C4H4O2N2 (P-1): theory against experiment

Volume. In the lab it is 9.57 Å³/atom (300 K, diffraction). Calculations give 8.9 Å³/atom with r2SCAN+rVV10.